1. tetragonal PbRu₂SnO₆ [P4/mmm, #123]: PBE magnetization M 0.30 Bohr magnetons per atom
2. tetragonal Ge₂CO₂ [I-4m2, #119]: mBJ conduction-band effective mass 0.37 m₀
3. trigonal Ba₄AlGa₃Si₄H₄ [P3m1, #156]: PBEsol conduction-band effective mass 0.30 m₀
4. Hg2NBr [R3m], at 2 GPa: r2SCAN atomic volume 23.2 A^3/atom
5. WSeTe, 2D sheet, +2% biaxial strain in its plane: rev-vdW-DF2 (remark: doubtful) ionization potential 5.37 eV
6. orthorhombic WMo₃Se₈ [Pmm2, #25], +0.75% biaxial strain in the (010) plane: HSE06@PBE calculated direct band gap 1.628 eV
7. cubic Mg₃NH₃ [Pm-3m, #221]: PBEsol conduction-band effective mass 0.45 m₀
8. monoclinic Cd₅HgSe₃Te₃ [Cm, #8], +1% uniaxial strain along [100]: LDA atomic volume 30.7 A^3/atom
9. CdI2-type FeBr₂, +2% uniaxial strain along [11-20]: rev-vdW-DF2 DOS within ~0.2 eV of EF 0.978 states/eV per atom, mean Fermi speed 1.182 10⁵ m/s, spin polarisation of the electronic states near the Fermi level -100 %, highest spin moment of any atom 3.455 Bohr magnetons, strain energy 1.696 meV atom⁻¹, tension-positive uniaxial stress 1.082 GPa [experiment: unstrained FeBr2 (P-3m1): ordered moment = 3.9 μB (for Fe)]
10. NiAs-type MoN [P6₃/mmc, #194]: PBE DOS within ~0.2 eV of EF 0.475 states/eV per atom, mean Fermi speed 6.848 10⁵ m/s
11. orthorhombic CaI₂ [Pnnm, #58]: r2SCAN (remark: without LO-TO splitting) maximum zone-center phonon frequency (no LO-TO splitting) 191 cm-1
12. tetragonal Nb₄CrGe₃ [I4/mcm, #140]: PBE lattice parameter along the a axis 10.15 angstrom, lattice parameter c 5.034 angstrom
13. orthorhombic AuCdPb₈ [C222, #21]: r2SCAN (remark: doubtful) DOS within ~0.2 eV of EF 0.369 states/eV per atom
14. monoclinic Zn₂SSe [Cm, #8]: PBEsol formation energy -0.73 eV per atom
15. CrFePtNi [Pmm2]: r2SCAN atomic volume 12.9 A^3/atom
16. monoclinic Mn₂VPO₇ [Cm, #8]: PBE+U atomic volume 12.6 A^3/atom
17. matlockite PbFCl, at 4 GPa: r2SCAN Tm 1233 K [experiment: PbFCl (P4/nmm) at ambient pressure: melting point = 874 K]
18. rhombohedral BiRuLa₂O₆ [R3, #146]: vdW-DF-C09 (remark: doubtful: it relaxed to a cell whose proportions differ from the given one's by over 8%) atomic volume 14.4 A^3/atom
19. orthorhombic ZrSiSe₄ [Cmmm, #65]: PBE atomic volume 24.0 A^3/atom
20. orthorhombic Zr₂NiSi₄ [Cmcm, #63]: PBE calculated band gap on the k-point mesh, which may exceed the true gap (0 if below 0.1 eV) 0.00 eV
21. tetragonal Pb₄SSe₃ [I4/mmm, #139]: SCAN (remark: doubtful: it includes the strain energy of another functional's geometry) formation energy -0.64 eV per atom
22. α-quartz SiO₂, -1% biaxial strain in the (0001) plane: r2SCAN strain along the (0001) plane normal 0.260 %
23. CsCl-type CsAu [Pm-3m, #221]: CHGNet 0.3.0 (machine-learned potential) atomic volume 42.9 A^3/atom [experiment: volume = 38.71 Å³/atom (diffraction)]
24. tetragonal TaMoRu₃Co₃ [P4mm, #99]: MACE-MPA-0 (machine-learned potential) single-crystal elastic constant C44 150.6 GPa, Poisson's ratio (Hill) 0.297, longitudinal sound speed in the polycrystalline material 5.879 km s⁻¹, polycrystalline transverse sound velocity 3.159 km s⁻¹, Debye temperature ΘD from the average sound velocity 442.5 K
25. hexagonal TaNbVN₃ [P-6m2, #187], P-6m2 order with 0% unlike pairs: PET-OMat-S (machine-learned potential) energy relative to the ordered P3m1 structure 0.589 meV atom⁻¹
26. cubic Ca₃In [Fm-3m, #225], -2% biaxial strain in the (001) plane: MACE-MPA-0 (machine-learned potential) strain energy 1.629 meV atom⁻¹, mean biaxial stress (tension positive) -0.384 GPa
27. cubic Al₃BAs₄ [P-43m, #215]: PBE density ρ 3.877 g/cc, average distance from each atom to its closest neighbor 2.285 angstrom, lattice parameter along the a axis 5.514 angstrom, d_avg (As site to first-shell neighbours) 2.176 angstrom
28. trigonal InGa₃N₃As [P3m1, #156]: r2SCAN+rVV10 DOS within ~0.2 eV of EF 0.071 states/eV per atom
29. rhombohedral Cd₂PCl [R3m, #160], on the lattice of Cd2AsCl: PBEsol average distance from each atom to its closest neighbor 2.555 angstrom, average of the 4 shortest interatomic distances from the P site 2.526 angstrom
30. rhombohedral CdMnSSe [R3m, #160], +2% biaxial strain in the (0001) plane: PBEsol atomic volume 19.7 A^3/atom
31. rhombohedral MnNi₂TiO₆ [R3, #146]: PET-OMat-S (machine-learned potential) (remark: without LO-TO splitting) maximum zone-center phonon frequency (no LO-TO splitting) 657 cm-1
32. tetragonal SnWO₅ [I4mm, #107]: LDA (remark: doubtful: it includes the strain energy of another functional's geometry) formation energy -2.00 eV per atom